Simulation summary

With r²SCAN-L, we obtain for CaAuSb (#186) (under biaxial strain of +1.6% in the (10-10) plane) an atomic volume of 25.7 Å³ per atom. Measurements on unstrained CaAuSb (P63/mmc) find a volume of 23.85 Å³/atom (diffraction).
Calculations on LaSO (#64) (under biaxial strain of -3.6% in the (010) plane) with PET-OMAD-S (machine-learned potential) yield an atomic volume of 18.5 Å³ per atom. Experiment gives unstrained LaSO (Cmce) a volume of 19.43 Å³/atom (diffraction).